First-principles data

RPA@r2SCAN predicts that trigonal Ca₂OsO₆ (space group P3̄, no. 147) has an E_f of -1.97 eV per atom.

BEEF-vdW predicts that CaLa2Zn3 (space group P4/mmm) has a computed band gap E_g of 0.00 eV.

PBEsol predicts that rhombohedral Ni₃InSnSe₂ (space group R3̄m, no. 166) has a volume per atom of 16.5 Å^3/atom.

PET-OMat-S (machine-learned potential) gives tetragonal ordered In₀.₈Ga₀.₂Sb (space group I4̄, no. 82) an elastic tensor component C44 of 25.61 GPa, a Poisson's ratio (Hill) of 0.289, an empirical-model Hv of 2.807 GPa, a longitudinal wave speed c_L in a polycrystal of 3.412 km/s, a polycrystalline shear wave velocity of 1.860 km/s and a Θ_D (elastic) of 188.5 K.

PBEsol predicts that cubic LaCaAuAg (space group F4̄3m, no. 216) (remark: without LO-TO splitting) has a highest optical phonon frequency at Γ of 171 cm⁻¹.

GFN1-xTB (tight binding) predicts that wurtzite Si₀.₅Ge₀.₅ (space group P6₃mc, no. 186) (at 4 GPa) has a volume per atom of 22.1 Å^3/atom.

LDA gives anorpiment (As₂S₃) a volume per atom of 22.2 Å^3/atom. Experiment gives As2S3 (P-1) a volume of 24.42 Å³/atom (diffraction).

HSE06 predicts that InN (space group P-6m2) has a mean density of states in a window of roughly ±0.2 eV centred on E_F of 0.055 states/eV per atom.